## PrYSiO4Te (Pbcm)
HSE06 results
remark: 4f levels left out
calculated VBM–CBM gap: 2.9 eV

## BaNb2O6 (Pbam)
HSE06 results
calculated VBM–CBM gap: 4.1 eV
observed: BaNb2O6 (C2221): band gap = 3.84 eV (powder, diffuse reflectance)

## reedmergnerite (NaSi3BO8)
HSE06 results
calculated VBM–CBM gap: 7.3 eV

## Zn3MoN4 (Pmn21)
HSE06 results
calculated VBM–CBM gap: 3.3 eV

## Cu3Cd2Si (P4132)
r2SCAN results
calculated VBM–CBM gap: 0.0 eV

## GaB4As5 (I-4)
r²SCAN+rVV10 results
calculated VBM–CBM gap: 1.3 eV

## β-GaS (P63/mmc)
HSE06 results
calculated VBM–CBM gap: 2.4 eV
observed: band gap = 2.5 eV

## LiCuAl2S4 (Pmn21)
HSE06 results
calculated VBM–CBM gap: 3.5 eV

## NaPb5ScO12 (P21/m)
HSE06 results
calculated VBM–CBM gap: 1.7 eV

## wurtsalt ZnZrN2 (P3m1)
r2SCAN results
calculated VBM–CBM gap: 2.5 eV

## ZnAlCrSe4 (Imma)
HSE06 results
calculated VBM–CBM gap: 1.8 eV

## WCoP (Pnma)
HSE06 results
calculated VBM–CBM gap: 0.0 eV